Calculated properties

Within DFT-PBEsol, nine-layer rhombohedral barium ruthenate (-3.6% uniaxial strain along [11-20], other dimensions held) is found to have a lowest optical phonon at the zone centre (negative if imaginary) of 47.58 cm⁻¹.

AlGa7N8 (aluminum gallium nitride) (space group P3m1, #156) was studied in DFT-r2SCAN, where its density equals 5.785 g/cm³, its mean distance to the nearest neighbour equals 1.926 Å, its lattice constant a equals 6.346 Å, its lattice constant c equals 5.161 Å, its mean distance from Al to its 4 nearest neighbours equals 1.896 Å and its mean distance from Ga to its 4 nearest neighbours equals 1.947 Å.

TiTlAuAg2S4 (space group P-42m, #111) was studied in HSE12, where its lowest optical phonon at the zone centre (negative if imaginary) equals 20.71 cm⁻¹.

BaSiF6 (barium fluorosilicate) (space group Fm-3m, #225) (+4.5% biaxial strain in the (001) plane, other dimensions held) was studied in r²SCAN+D3(BJ) (remark: without LO-TO splitting), where its top optical phonon equals 695 cm⁻¹.

WMo3Se8 (tungsten molybdenum selenide) (space group P-6m2, #187) (+1.5% uniaxial strain along [11-20], other dimensions held) was studied in HSE06+D3(BJ), where its calculated band gap equals 1.11 eV.

Within DFT-HSE06, intermetallic AlLaCu (space group P4/nmm, #129) is found to have an energy of formation of -0.36 eV per atom.

Within DFT (LDA), Ca2IrGaN (calcium iridium gallium nitride) (space group P4/mmm, #123) is found to have a volume of 17.9 Å³ per atom.

Within DFT-PBEsol, intermetallic TiZn (space group P4/mmm, #123) is found to have a resistivity at 300 K of 18.9 μΩ cm.

Within DFT-r2SCAN, Cd2ZnC3N6 (space group C2/m, #12) is found to have a mean electronic relative permittivity of 4.267 and a long-wavelength refractive index (mean over directions) of 2.066.

Pd3MgCu2 (space group P-3m1) was studied in HSEsol+SOC, where its volume equals 14.0 Å³ per atom.

Within DFT-r2SCAN, AuCu (space group Pm-3m) is found to have a volume of 14.5 Å³ per atom. Experiment gives AuCu (P4/mmm) a volume of 14.39 Å³/atom (diffraction).

CuCs5O2Te (space group P4/mmm, #123) was studied in DFT-PBEsol (remark: doubtful), where its mean electronic relative permittivity equals 3.882 and its long-wavelength refractive index (mean over directions) equals 1.970.